DFT results

| Compound | Symmetry | System | Method | Average volume per atom [Å³/atom] | lab value |
|---|---|---|---|---|---|
| ScCu2Ga3 | P6/mmm | - | r2SCAN meta-GGA | 15.3 | - |
| TaNiSi | F-43m | -2% biaxial strain in the (001) plane | DFT-LDA | 14.1 | - |
| Hf2C | P-3m1 | - | DFT (PBEsol) | 16.1 | - |
| ordered Zn₀.₂₅Cd₀.₇₅Te | R3m, #160 | - | DFT-LDA | 32.0 | - |
| Mg3ZnO4 | Pmmm | at 8 GPa | r2SCAN meta-GGA | 9.0 | - |
| Cd4 Se5 Te1 Zn2 | Cm, #8 | - | r2SCAN meta-GGA | 27.7 | - |
| Ir3 Mg1 | Imm2, #44 | 6 GPa | SCAN | 13.5 | - |
| TaVRh2 | P4/mmm | - | r2SCAN meta-GGA | 14.5 | - |
| Au2 Ba1 Ga2 Mg1 | P3̄m1, #164 | - | r2SCAN meta-GGA | 22.9 | - |
| Ba2 Hf1 S2 Se2 | I4/mmm, #139 | (001) in-plane biaxial strain of -1.2% | SG4 | 27.2 | - |
| Ba1 O2 Sc2 | I4/mmm, #139 | - | BLYP | 25.0 | - |
| ordered Mg₀.₂₅Cd₀.₂₅Hg₀.₂₅Zn₀.₂₅Te | Pm, #6 | - | PET-MAD-S 1.6 (machine-learned potential) | 33.1 | - |
| scandium(III) telluride | C2/c, #15 | - | r2SCAN meta-GGA | 30.3 | Sc2Te3 (Fddd): volume 29.41 Å³/atom (298 K, diffraction) |
| Ga4 In1 Mg1 S8 | F4̄3m, #216 | - | HSE12s | 19.8 | - |
| tetragonal barium peroxide | - | - | MACE-MPA-0 (machine-learned potential) | 17.4 | volume 16.52 Å³/atom (diffraction) |
| Sb4Se4TeS | P2/m | -1.5% biaxial strain in the (001) plane | DFT-LDA | 25.5 | - |
| Na1 P1 Zn1 | P6̄m2, #187 | - | SCAN | 20.4 | - |
| Ga1 Ir1 Mg1 Ti1 | F4̄3m, #216 | - | DFT-LDA | 14.3 | - |
| Gd1 Na1 Se2 | R3̄m, #166 | (0001) in-plane biaxial strain of -2.4% | r2SCAN meta-GGA | 25.3 | - |
| In3YSb2S6 | Cm | - | r2SCAN meta-GGA | 27.0 | - |
| ilmenite cadmium metastannate | R3̄, #148 | uniaxial strain ε = -1.5% along [112̄0] | DFT-LDA | 12.7 | - |
| Mg2C3 | C2/m | +1.2% uniaxial strain along [001] | r2SCAN meta-GGA | 10.9 | - |
| Ba1 Pb4 S6 Sn1 | C2/m, #12 | - | WC | 26.8 | - |
| Br1 Ca1 Cl3 In1 Tl1 | Cm, #8 | - | PET-OMAD-S (machine-learned potential) | 30.7 | - |